First-principles data

We ran PBEsol on rhombohedral CdSiCl₆ (R-3, no. 148) and found that its volume is 21.8 Å³ per atom.

We ran r2SCAN+SOC on hexagonal WSi₂C₃ (P6₃mc, no. 186) and found that its volume is 11.2 Å³ per atom.

When Cs3Au3P2 (R-3m) (+0.75% uniaxial strain along [11-20]) is calculated with r2SCAN, the volume is 32.7 Å³ per atom.

When tetragonal Al₂Ag₂La (I4/mmm, no. 139) (+2% uniaxial deformation along [110]) is calculated with HSE06, the volume is 21.8 Å³ per atom.

When orthorhombic HgPb₂STe₂ (Imm2, no. 44) is calculated with LDA, the volume is 27.7 Å³ per atom.

We ran r2SCAN+rVV10 on cubic NiGe₂ (Fm-3m, no. 225) and found that its volume is 15.1 Å³ per atom.

We ran PBEsol on tetragonal Ru₃TaGe₂ (P4/mmm, no. 123) (-1.6% uniaxial deformation along [001]) and found that its volume is 14.1 Å³ per atom.

When tetragonal ScAuTe₂ (I-42d, no. 122) is calculated with AM05, the volume is 32.4 Å³ per atom.

We ran PET-MAD-S 1.6 (machine-learned potential) on rhombohedral Al₄BAs₅ (R3m, no. 160) and found that its volume is 21.1 Å³ per atom.

We ran r2SCAN on triclinic Sc₂TeSe₃ (P1, no. 1) ((010) plane strained biaxially by -4.5%) and found that its volume is 24.8 Å³ per atom.

We ran r2SCAN on orthorhombic Hf₂Sb (Fmmm, no. 69) and found that its volume is 21.9 Å³ per atom.

When Zr4Ta4AgAu3 (I4mm) is calculated with PBEsol, the volume is 18.6 Å³ per atom.

Experimentally, unstrained ZrSiO4 (I41/amd) has a volume of 10.95 Å³/atom (diffraction). We ran r2SCAN on zircon-type ZrSiO₄ ((110) plane strained biaxially by -1%) and found that its volume is 10.9 Å³ per atom.

When tetragonal Sn₂Mg₄BaSi (P4/mmm, no. 123) is calculated with PBEsol, the volume is 25.7 Å³ per atom.

We ran PET-MAD-S 1.6 (machine-learned potential) on SrSn4Se5 (Immm) and found that its volume is 28.2 Å³ per atom.

When rhombohedral Zn₃Ni₃Si (R-3m, no. 166) is calculated with vdW-DF-C09, the volume is 12.4 Å³ per atom.

When rhombohedral Hg₃Cd₄S₆Se (R3m, no. 160) (P = 1 GPa) is calculated with r2SCAN, the volume is 25.7 Å³ per atom.

We ran rSCAN on tetragonal BaSe₂S (P-42₁m, no. 113) (-1% uniaxial deformation along [100]) and found that its volume is 28.0 Å³ per atom.

When tetragonal W₂LaSi₂C (P4/mmm, no. 123) is calculated with r2SCAN, the volume is 16.4 Å³ per atom.

When Hf2Co3Al (R-3m) is calculated with AM05, the volume is 13.6 Å³ per atom.

We ran PET-OMat-S (machine-learned potential) on tetragonal Ni₂CoAl₃ (P4/mmm, no. 123) and found that its volume is 11.9 Å³ per atom.

When orthorhombic Pd₂NiIr₃Sc₆ (Cmmm, no. 65) is calculated with HSE06, the volume is 16.9 Å³ per atom.

We ran HSE12 on Mg2Ga2O5 (R3m) and found that its volume is 10.8 Å³ per atom.

Experiment gives InN (P63mc) a volume of 15.39 Å³/atom (diffraction). When zinc blende InN is calculated with GFN1-xTB (tight binding), the volume is 17.4 Å³ per atom.

As measured, unstrained TiSrO3 (I4/mcm) has a volume of 11.84 Å³/atom (diffraction). When antiferrodistortive TiSrO₃ (+1% uniaxial deformation along [100]) is calculated with rigid-ion Morse (force field), the volume is 12.1 Å³ per atom.

We ran r2SCAN on rhombohedral AlIn₄PAs₄ (R3m, no. 160) and found that its volume is 26.8 Å³ per atom.

We ran PBEsol on anti-CdI2-type Ti₂O (+1% uniaxial deformation along [1-100]) and found that its volume is 11.9 Å³ per atom.

When tetragonal VCs₂F₄ (I4/mmm, no. 139) is calculated with PBEsol, the volume is 18.5 Å³ per atom.

We ran rVV10 on 1T-HfSe₂ (P-3m1, no. 164) (-0.8% uniaxial deformation along [1-100]) and found that its volume is 25.7 Å³ per atom.

Measurements on VInO4 (Cmcm) at ambient pressure find a volume of 13.53 Å³/atom (diffraction). We ran PET-OMat-S (machine-learned potential) on wolframite-type VInO₄ (P2/c, no. 13) (P = 3 GPa) and found that its volume is 11.3 Å³ per atom.

When rhombohedral In₂YCsI₆ (R3, no. 146) is calculated with PET-OMat-S (machine-learned potential), the volume is 51.3 Å³ per atom.

When Ta5V (P4/mmm) (-1.5% uniaxial strain along [110]) is calculated with PBEsol, the volume is 16.8 Å³ per atom.